Simulation summary

r2SCAN predicts that Ba2 Ca1 H6 [P3̄m1] has an ε(0) of 35.1.
r2SCAN gives ZnAlPS [R3m] an ε(0) of 9.2.
r2SCAN predicts that Sb2SO6 [C2/c] (-0.75% biaxial strain in the (010) plane) has an ε(0) of 11.8.
PBEsol gives LaYO2H2 [P-4m2] (2 + 2 superlattice) an ε(0) of 16.8.
r²SCAN+D3(BJ)-ATM gives Hf3SnO8 [I-42m] an ε(0) of 90.4. When Hf3SnO8 (alloy, Pbcn) is measured, the static permittivity is 13 (dielectric measurement).
PBEsol gives O5 Sc2 Sn1 [Cmc2₁] an ε(0) of 18.9.
PBEsol predicts that Cd1 Mg2 S2 Se1 [Cmc2₁] has an ε(0) of 7.8.
r2SCAN predicts that Ba4SbCl5 [Immm] has an ε(0) of 8.9.